formula	symmetry	experiment	method	remark	result
Li2V(PO4)F2	P21/c	-	r2SCAN+U	-	calculated band-gap energy 1.60 eV
BaAcGe₃	I4̄2d	-	DFT-r2SCAN	-	atomic volume 30.5 Å^3/atom
Ti₂GaSi	Pmc2₁	-	DFT-r2SCAN	-	net magnetization 0.00 μB per atom
Ca3WInAs5	Cm	-	DFT-r2SCAN	-	atomic volume 24.9 Å^3/atom
AlVO(BO3)	P21/c	-	r2SCAN+DMFT at 600 K	-	spectral weight on magnetic ions normalised to the total at the poorer edge of the DMFT energy gap, assigned 0 if there is no gap or a broad band sets it 35 %
Li₅Mg₃GeN₅	P1	-	G0W0 with the Wannier-Mott model (from r2SCAN)	with the binding by the Wannier-Mott model	calculated G0W0+BSE optical gap 3.96 eV
TiSnWO₇	C2	-	r2SCAN+rVV10	-	net magnetization 0.00 μB per atom
Mn₂SiTe₄	Pccm	-	the RPA on the spins' coupling (on r2SCAN+U's orbitals)	-	RPA energy difference ΔE = E(AFM) − E(FM) -230 meV per magnetic atom
Na₂Si	P3₁21	-	DFT-r2SCAN	-	ΔHf 0.14 eV/atom
CaCl₂F₈	C2/m	-	diffusion Monte Carlo on cohesion (with LDA's fixed nodes, against r2SCAN)	-	cohesive energy correction ΔE_coh from diffusion quantum Monte Carlo -0.32 eV/atom
LaInO₃	P6₃/mmc	-	DFT-HSE06	-	calculated band-gap energy 3.67 eV
BaMgAsF	R-3m	-	r2SCAN+rVV10	-	G 32 GPa; elastic modulus 81 GPa
Ni₂Pd₃	I4/mmm	-	DFT-r2SCAN	-	net magnetization 0.56 μB per atom
ZnAl₂GeSe₆	C2	-	r2SCAN+rVV10	-	net magnetization 0.00 μB per atom
Tc₄CN	P6̄m2	-	DFT-r2SCAN	-	ΔHf -0.16 eV/atom
LaBN₂	R3̄c	-	r2SCAN+rVV10	-	net magnetization 0.00 μB per atom
ZnInTe	P3m1	-	r2SCAN+rVV10	-	net magnetization 0.00 μB per atom
Co₂RhPd₂	I4/mmm	-	DFT-r2SCAN	-	net magnetization 1.18 μB per atom
Fe3N	C2221	Fe3N (P6322): ordered moment 2.2 μB (powder, for Fe, 4.2 K, time-of-flight neutron diffraction); Fe3N (ε, P6322): saturation magnetisation 1.407 T (298 K)	DFT-r2SCAN	-	max. atomic moment 2.55 μB; μ_0M_s 0.00 T; abs((N_↑ − N_↓)/(N_↑ + N_↓)) at EF 0.00 %; min(E_non-FM) − EFM -28 meV per magnetic atom
Li₄SeO₅	C2/c	-	DFT-HSE06	-	calculated lowest direct bandgap 4.93 eV; calculated SOC-corrected band gap 4.81 eV
Ca₂Y₂O₅	P1̄	-	DFT-r2SCAN	-	calculated lowest direct bandgap 4.66 eV
CaAu₃BiF₂	P4̄m2	-	DFT-r2SCAN	-	crystal density 10.41 g/cm^3; E_compound − E_competing phases 225 meV per atom; E_coh 3.94 eV/atom; DOS at the Fermi level 0.20 per eV per atom
SrNbWTe5	P-1	-	DFT-r2SCAN	-	ΔHf -0.69 eV/atom
VPd3S	Cc	-	DFT-r2SCAN	-	crystal density 8.98 g/cm^3; E_compound − E_competing phases 240 meV per atom; E_coh 4.28 eV/atom; DOS at the Fermi level 0.45 per eV per atom